PW91 gives LiNaNb2O6 (R3) ((0001) in-plane biaxial strain of +1.5%) a calculated energy band gap of 3.1 eV. DFT (PBEsol) gives C2HfVW (R3m) a V/N of 12 Å³ per atom. DFT (PBEsol) gives HfO6Sr2Zr (Pmm2) a V/N of 14 Å³ per atom. AM05 gives MnFeNi2 (C2/m) (remark: not the ground state) a total magnetic moment per atom of 1.4 Bohr magnetons per atom. PET-OMAD-S+D3(BJ) (machine-learned potential) predicts that beta-gallium(II) sulfide (P63/mmc) ((0001) in-plane biaxial strain of +1.5%) has a V/N of 21 Å³ per atom. In the lab, unstrained GaS (P63/mmc) shows a volume of 21.57 Å³/atom (diffraction). MACE-MPA-0 (machine-learned potential) gives HfO8Si2Zr (P-4m2) a V/N of 12 Å³ per atom. AM05 predicts that Na2NbO6Ta (R3) (remark: doubtful) has a hole effective mass m_h* harmonically averaged over directions of 2.496 mₑ. DFT (PBEsol) gives CGe2Si2Ta (P3m1) a theoretical density of 7.066 g/cm3, a mean nearest-neighbour (NN) spacing of 2.190 Å, a lattice constant a of 3.085 Å, a lattice constant c of 11.25 Å and a Ta-site bond length averaged over the 10 nearest neighbours of 2.914 Å. DFT (PBEsol) gives Zn3PSb (Pmm2) (-1.2% biaxial strain in the (001) plane) (remark: doubtful) an E_strained − E_unstrained of 2.155 meV/atom. GFN1-xTB (tight binding) gives Mo3S6Se2W (Cm) ((100) in-plane biaxial strain of +3%) (remark: doubtful: it relaxed to a cell whose proportions differ from the given one's by over 8%) a calculated energy band gap of 0.6 eV. MACE-MPA-0 (machine-learned potential) predicts that LaO6Ti2Y (P4/mmm) has a V/N of 12 Å³ per atom. rigid-ion Morse (force field) gives GeO4Sn (Cmmm) (-3% [001] uniaxial strain) a lowest optical-branch frequency at the BZ center (negative for an imaginary mode) of 190.3 cm-1. mBJ gives AgTlI2 (I4/mcm) a calculated lowest direct band-gap energy E_dir of 1.993 eV. r2SCAN meta-GGA predicts that indium monotelluride (Fm-3m) (external pressure of 6 GPa) has an electronic DOS in a window of about ±0.2 eV centered on the Fermi energy of 0.409 states/eV per atom. DFT (PBE) gives BaCaTa2O6 (P4/mmm) (at 3 GPa) a V/N of 13 Å³ per atom. DFT (PBEsol) predicts that Sn3Ge3Si2 (Pmm2) has a lowest optical-branch frequency at the BZ center (negative for an imaginary mode) of 39.64 cm-1. DFT (PBEsol) gives Co2HgTi (Fm-3m) a V/N of 13 Å³ per atom. Stillinger-Weber (force field) gives CdHgSe2 (P3m1) (external pressure of 1 GPa) a V/N of 27 Å³ per atom. DFT (PBE) predicts that CCo10Pb3Pr (Fmm2) has a V/N of 15 Å³ per atom. DFT (PBE) predicts that Ag2I3 (R-3c) (external pressure of 8 GPa) has a lattice constant a of 6.857 Å, a lattice constant c of 19.96 Å, a theoretical density of 7.311 g/cm3, a mean nearest-neighbour (NN) spacing of 2.869 Å, a min. Ag–1NN distance of 2.869 Å and a longest center-to-vertex distance in the Ag coordination polyhedron of 2.871 Å. r2SCAN meta-GGA gives β-silicon nitride (-0.5% [0001] uniaxial strain) a V/N of 10 Å³ per atom. In the lab, unstrained Si3N4 (P63/m) shows a volume of 10.39 Å³/atom (150 K, diffraction). PW91+SOC predicts that B1 lanthanum monoselenide has an electronic DOS in a window of about ±0.2 eV centered on the Fermi energy of 0.649 states/eV per atom and an average v_F of 6.334 10⁵ m/s. PBE+U predicts that As2CdCr2O10 (Fddd) has a lattice constant a of 7.395 Å, a lattice constant b of 11.61 Å and a lattice constant c of 16.98 Å. HSE06@PBE gives Cd4Se3Te (P3m1) a calculated energy band gap of 0.8 eV. PBE+D3(BJ) gives NbSe2Te2V (P-6m2) (external pressure of 3 GPa) a V/N of 21 Å³ per atom. HSE06 hybrid DFT predicts that a sheet of HfSSe has an ionization potential of 6.2 eV. PET-MAD-S 1.6 (machine-learned potential) predicts that InGaSb2 (P3m1) (at 6 GPa) has a V/N of 29 Å³ per atom. DFT (PBEsol) predicts that C5MoTa4 (R-3m) ((10-10) in-plane biaxial strain of +1.5%) has a strain component in the direction normal to (10-10) of -1.034 %. PBE0@PBE predicts that Ge3N8Si3 (P-6) ((0001) in-plane biaxial strain of +3%) has a calculated lowest direct band-gap energy E_dir of 4.693 eV. DFT (PBEsol) gives N3PZr (Amm2) (remark: doubtful) a static relative permittivity of 18. r2SCAN meta-GGA gives Hf3N8Zr5 (P-6m2) an electronic DOS in a window of about ±0.4 eV centered on the Fermi energy of 0.243 states/eV per atom. DFT (PBE) gives cubic CsSnBr3 (Pm-3m) a shear modulus (VRH average) of 8.61 GPa, a Hill Young's modulus E_H of 22.51 GPa, a C11 of 43.46 GPa, a C12 of 7.49 GPa and a C44 of 4.99 GPa.